Benchmark for NH4Au(SCN)2 (C2/c)

Volume
- lab: 14.14 Å³/atom (150 K, diffraction)
- calculated, r2SCAN+rVV10: 13.72 Å³/atom